{"formula": "trigonal MoSTe", "sg": "P3̄m1, #164", "case": "atomically thin sheet, layer count 1", "xc": "HSE06", "remark": "doubtful", "ionisation energy [eV]": 4.84}
{"formula": "trigonal Hf₆O", "sg": "P3̄1c, #163", "case": "neutral O-site vacancy (VO), supercell of 42 atoms", "xc": "r2SCAN", "N(E) within ~0.4 eV of E_F [states/eV per atom]": 0.562}
{"formula": "trigonal potassium hexafluoroplatinate(IV)", "sg": "P3̄m1, #164", "case": "(101̄0)-oriented surface, 20.4 Å thick film", "xc": "PET-MAD-S 1.6 (machine-learned potential)", "specific surface energy [J/m^2]": 0.28}
{"formula": "orthorhombic PdSeS (100) surface", "sg": "Pca2₁, #29", "case": "11.6 Å thick film", "xc": "WC", "electron work function [eV]": 4.75}
{"formula": "orthorhombic silicon carbide", "sg": "Imm2, #44", "case": "ε_biaxial = +2.25%, strain plane (110)", "xc": "rSCAN", "theoretical width of the largest electronic gap close to E_F [eV]": 1.529, "theoretical gap between the highest occupied and lowest unoccupied levels [eV]": 1.529, "measured": "unstrained SiC (6H, P63mc): band gap 3.0 eV (298 K)"}
{"formula": "monoclinic palladium diphosphide (001) surface", "sg": "C2/c, #15", "case": "9.9 Å thick film", "xc": "PBEsol", "specific surface energy [J/m^2]": 1.65}
{"formula": "orthorhombic CoPd (100) surface", "sg": "Pmmn, #59", "case": "6.6 Å thick film", "xc": "PBEsol", "magnetic moment [Bohr magnetons per atom]": 1.14}
{"formula": "ScGa2N3", "sg": "Cmc21", "xc": "PBEsol", "enthalpy of formation [eV/atom]": -0.94}
{"formula": "gallium antimonide", "xc": "r2SCAN", "Voigt–Reuss–Hill shear modulus [GPa]": 35.02, "E_Hill [GPa]": 86.55, "single-crystal elastic constant C11 [GPa]": 88.24, "single-crystal elastic constant C12 [GPa]": 37.76, "single-crystal elastic constant C44 [GPa]": 43.61, "Hill-averaged Poisson ratio": 0.236, "measured": "shear modulus 34.2 GPa (isotropic average of measured elastic constants), Young's modulus 85 GPa (polycrystal, 298 K), C11 88.38 GPa, C12 40.4 GPa (ZnS type, single crystal, adiabatic), C44 43.16 GPa (298 K, ultrasonic wave velocities), Poisson's ratio 0.248 (isotropic average of measured elastic constants)"}
{"formula": "ε-dititanium nitride (001) surface", "sg": "P4₂/mnm, #136", "case": "4.6 Å thick film", "xc": "r2SCAN", "specific surface energy [J/m^2]": 2.83}
{"formula": "ZrSeTe", "case": "Y substituting for Zr in a sheet, 14.3% Y", "xc": "PBEsol", "electron work function [eV]": 5.28}
{"formula": "monoclinic Al₅InP₃As₃", "sg": "Cm, #8", "xc": "PBEsol", "enthalpy of formation [eV/atom]": -0.44}
{"formula": "epsilon-Cu₃Sn (100) surface", "sg": "Pmmn, #59", "case": "8.5 Å thick film", "xc": "PBE+D3(BJ)", "N(E) within ~0.2 eV of E_F [states/eV per atom]": 0.271}
{"formula": "monoclinic Pd₂Ni₅ (100) surface", "sg": "C2/m, #12", "case": "8.3 Å thick film", "xc": "LDA", "theoretical energy band gap [eV]": 0.00}
{"formula": "Ta2W3Mo", "sg": "Cmm2", "case": "(010) surface, 4.5 Å film", "xc": "PBEsol", "N(E) within ~0.2 eV of E_F [states/eV per atom]": 1.101}
{"formula": "cadmium telluride", "xc": "r²SCAN+D4", "theoretical energy band gap [eV]": 1.21, "measured": "band gap 1.5 eV (sphalerite, at Γ)"}
{"formula": "Heusler TiFe₂Sn (110) surface", "case": "8.4 Å thick film", "xc": "PBE", "remark": "doubtful", "theoretical energy band gap [eV]": 0.00}
{"formula": "orthorhombic ordered Cd₀.₂₅Hg₀.₇₅I₀.₅Br₁.₅", "sg": "Pmm2, #25", "xc": "PBE+D3(BJ)", "D_calc [g/cm3]": 5.694, "mean NN distance [angstrom]": 2.689, "a [angstrom]": 4.247, "b-axis lattice constant [angstrom]": 8.457, "unit-cell parameter c [angstrom]": 11.75, "average distance from I to its 2 nearest neighbors [angstrom]": 2.794}
{"formula": "TiSiN2O", "sg": "Cc", "case": "neutral O vacancy, 40-atom cell, from the pure elements", "xc": "SevenNet-l3i5 (machine-learned potential)", "E_f [eV]": 6.21}
{"formula": "monoclinic In₆Se₅S", "sg": "Cm, #8", "xc": "PET-OMat-S+D3(BJ) (machine-learned potential)", "average volume per atom [Å³/atom]": 28.8}
{"formula": "Tl2O", "sg": "R-3m", "case": "sheet, 1 layer", "xc": "LDA (VWN)", "hole eff. mass (directional harmonic avg.) [m_0]": 0.238}
{"formula": "Pd2TeS3", "sg": "Pc", "xc": "PBEsol", "theoretical energy band gap [eV]": 0.00}
{"formula": "trigonal YScInN₃", "sg": "P3m1, #156", "case": "neutral In-site vacancy (VIn) (site 2 of 2), supercell of 36 atoms", "xc": "r²SCAN+rVV10", "remark": "doubtful: the moment doesn't fit the electron count, so bands are partly filled on this k-mesh", "net spin magnetization integrated over the cell [Bohr magnetons]": 1.94, "largest on-site spin moment [Bohr magnetons]": 0.371}
{"formula": "AlPb", "sg": "C2/m", "case": "(100) surface, 21.1 Å film", "xc": "PBE", "electron work function [eV]": 3.83}